{"formula": "tetragonal Ir3ZnGa2", "sg": "P4/mmm, no. 123", "xc": "r²SCAN", "lattice constant a [Å]": 3.013, "lattice constant c [Å]": 9.045, "density [g/cm³]": 15.80, "mean distance to the nearest neighbour [Å]": 2.590}
{"formula": "zircon-type lutetium vanadate", "sg": "I41/amd, no. 141", "case": "+2% uniaxial strain along [110]", "xc": "WC", "calculated band gap [eV]": 2.88, "measured": "unstrained LuVO4 (I41/amd): band gap 3.8 eV (single crystal)"}
{"formula": "orthorhombic AuAg2", "sg": "Immm, no. 71", "xc": "r²SCAN", "density of states within about 0.2 eV of the Fermi level [states/eV per atom]": 0.242, "mean Fermi velocity [10⁵ m/s]": 12.87, "shear modulus (Hill average) [GPa]": 29.98, "Young's modulus (Hill average) [GPa]": 83.03, "Poisson's ratio (Hill average)": 0.385, "longitudinal speed of sound in a polycrystal [km/s]": 3.486}
{"formula": "tetragonal Rh5Au4", "sg": "I4/mmm, no. 139", "xc": "HSE06", "calculated band gap [eV]": 0.00}
{"formula": "Zr6NiGa2", "sg": "P-62m", "case": "at 4 GPa", "xc": "r²SCAN", "change in volume [%]": -3.262}
{"formula": "monoclinic Cs2NaGaI4", "sg": "P2/m, no. 10", "xc": "PBEsol", "calculated band gap [eV]": 2.76}
{"formula": "orthorhombic GeSi9C2", "sg": "Pmm2, no. 25", "case": "+2.4% uniaxial strain along [100]", "xc": "HSE06", "energy relative to the unstrained cell [meV/atom]": 5.871, "uniaxial stress, positive in tension [GPa]": 4.601}
{"formula": "Sr2SH2", "sg": "I4/mmm", "xc": "N12", "lowest optical phonon at the zone centre (negative if imaginary) [cm⁻¹]": 94.82}
{"formula": "monoclinic SrSnS2", "sg": "Cm, no. 8", "xc": "PBEsol", "calculated band gap [eV]": 0.24}
{"formula": "tetragonal ZrWAg", "sg": "P4/nmm, no. 129", "xc": "PBEsol", "density of states within about 0.2 eV of the Fermi level [states/eV per atom]": 0.615, "shear modulus (Hill average) [GPa]": 48.95, "Young's modulus (Hill average) [GPa]": 133.4, "elastic constant C11 [GPa]": 256.3, "elastic constant C12 [GPa]": 125.0, "elastic constant C13 [GPa]": 148.3}
{"formula": "InGaSTe", "sg": "Pm", "case": "+1% biaxial strain in the (001) plane", "xc": "HSE06", "calculated band gap [eV]": 1.49}
{"formula": "hexagonal WGe2 (tungsten digermanide)", "sg": "P6222, no. 180", "xc": "SevenNet-0 (machine-learned potential)", "energy of formation [eV/atom]": 0.01}
{"formula": "rhombohedral Y2Cu3Zn", "sg": "R-3m, no. 166", "xc": "PBEsol", "elastic constant C33 [GPa]": 145.2, "elastic constant C44 [GPa]": 34.37, "Drude plasma energy (mean over directions) [eV]": 4.402, "Drude plasma energy (in the basal plane) [eV]": 4.390, "Drude plasma energy (along c) [eV]": 4.427, "resistivity times mean free path, ρλ (mean over directions) [10⁻¹⁶ Ω m²]": 11.51}
{"formula": "rhombohedral BaAl2SnO6", "sg": "R-3, no. 148", "xc": "vdW-DF2", "calculated band gap [eV]": 3.04}
{"formula": "CsNdSe2", "sg": "R-3m", "xc": "PBEsol", "density [g/cm³]": 5.440, "mean distance to the nearest neighbour [Å]": 3.095, "lattice constant a [Å]": 4.321, "lattice constant c [Å]": 24.64, "mean distance from the Se site to its 3 nearest neighbours [Å]": 2.935}
{"formula": "orthorhombic Ti4Bi2Sb5As", "sg": "Amm2, no. 38", "case": "+2.4% biaxial strain in the (010) plane, other dimensions held", "xc": "r²SCAN", "mean distance to the nearest neighbour [Å]": 2.897, "shortest distance from Bi to its first shell of neighbours [Å]": 2.882, "longest distance from Bi to its first shell of neighbours [Å]": 3.031}
{"formula": "trigonal Al3GaS4F4", "sg": "P3m1, no. 156", "xc": "rVV10", "energy of formation [eV/atom]": -2.01}
{"formula": "orthorhombic In3SbTe2 (indium antimony telluride)", "sg": "Immm, no. 71", "case": "at 0.5 GPa", "xc": "HSE06", "volume [Å³/atom]": 28.8}
{"formula": "Ca2Au2AsP", "sg": "P3m1", "case": "+5.4% shear strain between [0001] and [11-20]", "xc": "PET-MAD-S 1.6 (machine-learned potential)", "remark": "without LO-TO splitting", "top optical phonon [cm-1]": 221}
{"formula": "orthorhombic BiPO4 (bismuth(III) phosphate)", "sg": "Cmcm, no. 63", "xc": "PBEsol", "calculated band gap [eV]": 3.78, "measured": "BiPO4 (P21/c): band gap 4.49 eV (powder, diffuse reflectance)"}
{"formula": "tetragonal SrAlSi", "sg": "P4/nmm, no. 129", "case": "on the lattice of CaAlSi", "xc": "r²SCAN", "mean distance to the nearest neighbour [Å]": 2.735, "mean distance from the Sr site to its 9 nearest neighbours [Å]": 3.203}
{"formula": "tetragonal MgHgS2", "sg": "I41/amd, no. 141", "xc": "r²SCAN", "density of states within about 0.2 eV of the Fermi level [states/eV per atom]": 0.137}
{"formula": "rhombohedral InAl2BP4", "sg": "R3m, no. 160", "case": "at 4 GPa", "xc": "PBEsol+D3", "volume [Å³/atom]": 18.6}
{"formula": "trigonal TiSnTe4", "sg": "P3m1, no. 156", "case": "-0.75% biaxial strain in the (0001) plane", "xc": "r2SCAN+rVV10", "volume [Å³/atom]": 30.4}